Calculated properties

hexagonal Mg2Ni (P6222), biaxially strained by -1% in the (11-20) plane
functional: PBEsol
V/N: 16.4 Å³ per atom
experimental value: unstrained Mg2Ni (P6222): volume = 17.17 Å³/atom (diffraction)

ordered Mg0.5Zn0.5O (P3m1), 10 GPa
functional: PBE+D3
V/N: 11.4 Å³ per atom

YN (P63/mmc)
functional: PBEsol
V/N: 16.8 Å³ per atom
experimental value: YN (Fm-3m): volume = 14.65 Å³/atom (diffraction)

Co2PtAl (Pmmm)
functional: EAM (force field)
V/N: 13.2 Å³ per atom

GeSnO3 (Pm-3m)
functional: r²SCAN
V/N: 12.9 Å³ per atom

ordered Hf0.5Zr0.5O2 (P-4m2), biaxially strained by -1.5% in the (001) plane
functional: PET-OMat-S (machine-learned potential)
V/N: 11.1 Å³ per atom

MgZn4Se3Te2 (R3m)
functional: SevenNet-l3i5 (machine-learned potential)
V/N: 26.8 Å³ per atom

B1 HfN, biaxially strained by -1.5% in the (001) plane
functional: PBEsol
V/N: 11.0 Å³ per atom
experimental value: unstrained HfN (Fm-3m): volume = 11.53 Å³/atom (diffraction)